hcp copper (space group #194) by r2SCAN => average volume per atom 11.5 A^3/atom; vs observed: Cu (Fm-3m): volume = 11.81 Å³/atom (diffraction)
Sn6PbSi3 (space group #8) by r2SCAN => average volume per atom 30.6 A^3/atom
magnesium phosphide (space group #164) by PBE => average volume per atom 20.0 A^3/atom; vs observed: Mg3P2 (Pn-3m): volume = 20.75 Å³/atom (diffraction)
HfZr2TiSi8 (space group #8) by SevenNet-0 (machine-learned potential) => average volume per atom 16.2 A^3/atom
zinc-blende ZnS (space group F-43m), +2.4% biaxial strain in the (001) plane by PBE => average volume per atom 20.7 A^3/atom; vs observed: unstrained ZnS (F-43m): volume = 19.09 Å³/atom (diffraction)
Pb2Si6C7Ge (space group #156), -1.2% biaxial strain in the (0001) plane by GFN1-xTB (tight binding) => average volume per atom 14.1 A^3/atom
Cs6OCl4 (space group #167), -1% biaxial strain in the (0001) plane by MACE-MPA-0 (machine-learned potential) => average volume per atom 40.2 A^3/atom; vs observed: unstrained Cs6OCl4 (R-3c): volume = 38.18 Å³/atom (diffraction)
Nb2C (space group Pnma), +0.8% uniaxial strain along [010] by MACE-MPA-0 (machine-learned potential) => average volume per atom 14.0 A^3/atom
ZnCdGa4Se8 (space group #5) by r2SCAN => average volume per atom 25.1 A^3/atom
Ca3HfTi2O9 (space group P-3m1) by PBEsol => average volume per atom 12.1 A^3/atom
Ga5N2As3 (space group #119) by PET-MAD-S 1.6 (machine-learned potential) => average volume per atom 17.6 A^3/atom
CaSrZr2O6 (space group #123) by PBE => average volume per atom 14.4 A^3/atom
ZrRuC (space group P-62m), -2.4% biaxial strain in the (11-20) plane by PBE => average volume per atom 12.4 A^3/atom
YGaN2 (space group #166) by optB88-vdW => average volume per atom 12.3 A^3/atom
Ge2SiN4 (space group #122), +1% biaxial strain in the (001) plane by PBEsol => average volume per atom 10.8 A^3/atom
Fe2Co5Pt3 (space group P3m1) by EAM (force field) => average volume per atom 12.5 A^3/atom
Mo2SSe3 (space group P-3m1), -1.6% biaxial strain in the (0001) plane by PBE+D3(BJ) => average volume per atom 18.6 A^3/atom
ω-Nb (space group P6/mmm) by PBE => average volume per atom 18.4 A^3/atom; vs observed: Nb (Im-3m): volume = 18.56 Å³/atom (diffraction)
wurtzite AlN (space group P63mc) by PBE => average volume per atom 10.6 A^3/atom; vs observed: volume = 10.43 Å³/atom (diffraction)
zinc gallate spinel, +3.6% uniaxial strain along [111] by PET-MAD-S 1.6 (machine-learned potential) => average volume per atom 10.5 A^3/atom
Co4MnC2P (space group I4/mcm) by PBE => average volume per atom 9.3 A^3/atom
orthorhombic BaF2 (space group Pnma) by vdW-DF => average volume per atom 18.8 A^3/atom; vs observed: BaF2 (Fm-3m): volume = 19.86 Å³/atom (diffraction)
ZrSn3S8 (space group R-3m), +1.5% biaxial strain in the (0001) plane by PBEsol => average volume per atom 23.6 A^3/atom
Cd3SeTe2 (space group #156) by r2SCAN => average volume per atom 33.1 A^3/atom